First-principles data

InSbTe2(10-10) surface (R-3m), 6.4 Å thick by HISS => calculated smallest direct gap 0.509 eV
W2SeTe3 (Pmc21) by HSE12s => calculated smallest direct gap 1.216 eV
BaH2TeO2F4(100) surface (Pmn21), 16.4 Å thick by PBEsol+D3(BJ) => calculated smallest direct gap 4.894 eV [experimental value: bulk BaH2TeO2F4 (Pmn21): optical gap = 5.9 eV]
BiSbSeTe2 (Cm), sheet, 1 layer by PBE0@PBE => calculated smallest direct gap 1.923 eV
CaBi2O4 (R-3m), sheet, 1 layer by DFT (LDA) => calculated smallest direct gap 3.154 eV
Tl2HgSe2 (Pbam) by rev-vdW-DF2 => calculated smallest direct gap 0.986 eV
WAlO4(110) surface (C2/m), 4.8 Å thick by HSE03 => calculated smallest direct gap 1.936 eV
CaGeO3(11-20) surface (R-3), 5.2 Å thick by DFT (LDA) => calculated smallest direct gap 3.075 eV